mBJ run on tetragonal magnesium chromite in I4_1/amd, (001) biaxial strain, ε = +2% finished: theoretical Eg (direct) = 3.501 eV [experiment: MgCr2O4 (Fd-3m): band gap 2.98 eV (nanostructure)]
PBEsol0 run on orthorhombic Al2AsGaSb2 in Imm2 finished: theoretical Eg (direct) = 1.961 eV
GGA-PBEsol run on cubic CoHf4Ir3Sb4 in P-43m, ε_[111] = +3%, uniaxial finished: theoretical Eg (direct) = 1.065 eV
HSE06@PBE run on monoclinic NbO5Ta in Pm, at 6 GPa finished: theoretical Eg (direct) = 4.625 eV
LDA run on Cs2NaSbCl6 double perovskite in Fm-3m finished: theoretical Eg (direct) = 3.092 eV
HSE06@PBE run on monoclinic ordered CdS0.5Se0.25Te0.25 in Pm, at 1 GPa finished: theoretical Eg (direct) = 1.094 eV
rVV10 run on orthorhombic IPbSbSr in Pmm2, fixed SrPbAsI cell finished: theoretical Eg (direct) = 0.856 eV
HSE06 run on YAlN2 in P4/mmm, on the lattice of YScN2 finished: theoretical Eg (direct) = 0.965 eV
GLLB-SC run on AuAlCl4 in C2/m, at 1 GPa finished: theoretical Eg (direct) = 3.290 eV
GW (G0W0 from PBEsol) run on B2NP in Pmm2, at 1.5 GPa finished: theoretical Eg (direct) = 2.158 eV
PBE0 run on CdZnS2 in P3m1 finished: theoretical Eg (direct) = 3.015 eV
GGA-PBEsol run on orthorhombic sodium scandium tetrafluoride in Cmmm, at 1 GPa finished: theoretical Eg (direct) = 6.108 eV
PBE0@PBE run on trigonal AlGa2P3 in P3m1, (11-20)-plane biaxial strain: +1%, cell clamped out of plane finished: theoretical Eg (direct) = 3.133 eV
LDA run on cubic GeTi in F-43m finished: theoretical Eg (direct) = 0.148 eV
GGA-PBE run on cubic ordered Cs0.25K0.75Cl in Pm-3m, (001) biaxial strain, ε = -0.8% finished: theoretical Eg (direct) = 4.602 eV
B3LYP run on monoclinic ordered W0.25Mo0.75O3 in Pm, (001)-plane biaxial strain: +2.4%, cell clamped out of plane finished: theoretical Eg (direct) = 4.211 eV
r²SCAN run on trigonal GeSi2 in P3m1 finished: theoretical Eg (direct) = 0.825 eV
AM05 run on InAlN2 in I-42d finished: theoretical Eg (direct) = 1.307 eV [experiment: Al0.5In0.5N (alloy, wurtzite, P63mc): optical gap 2.56 eV (film, sputtered on sapphire, degenerate n-type 10^20-10^21 cm-3, Burstein-Moss shifted)]
HSE06@PBE run on rhombohedral ordered Mg0.5Zn0.5S0.5Se0.5 in R3m finished: theoretical Eg (direct) = 1.884 eV
GGA-PBEsol run on trigonal AlBN2 in P3m1 finished: theoretical Eg (direct) = 4.769 eV
PBE0@PBE run on tetragonal InPS4 in I-4, ε_[001] = +3%, uniaxial finished: theoretical Eg (direct) = 4.282 eV [experiment: unstrained InPS4 (I-4): band gap 3.44 eV]
PBE0@PBE run on tetragonal Na3NbO8 in I-42m finished: theoretical Eg (direct) = 5.849 eV
LDA run on MgZnTe2 in P3m1, +1% biaxial strain in the (0001) plane finished: theoretical Eg (direct) = 1.228 eV
GW (G0W0 from PBE) run on cubic perovskite potassium niobate, (110) biaxial strain, ε = -2.25% finished: theoretical Eg (direct) = 2.926 eV
HSE06@PBE run on NaLiTaNbO6 in R3, +2.4% biaxial strain in the (0001) plane finished: theoretical Eg (direct) = 4.970 eV
PBE0@PBE run on tetragonal HgO6SW in P-42_1m finished: theoretical Eg (direct) = 3.997 eV
GGA-PBE run on Sn3SiO8 in Cmmm, at 5 GPa finished: theoretical Eg (direct) = 1.356 eV
r²SCAN run on In2TlScBr6 in Fm-3m, at 8 GPa finished: theoretical Eg (direct) = 1.337 eV
GLLB-SC run on monoclinic ordered Sn0.25Ge0.75S0.5Se0.5 in Pm finished: theoretical Eg (direct) = 1.700 eV
r²SCAN run on monoclinic BiSe4Ta in C2/c finished: theoretical Eg (direct) = 1.016 eV
HSE06 run on orthorhombic Au2N3PRb2Ti2 in Fmm2 finished: theoretical Eg (direct) = 1.278 eV
GGA-PBEsol run on tetragonal Al2F9Sc in P4/mmm (remark: doubtful) finished: theoretical Eg (direct) = 6.360 eV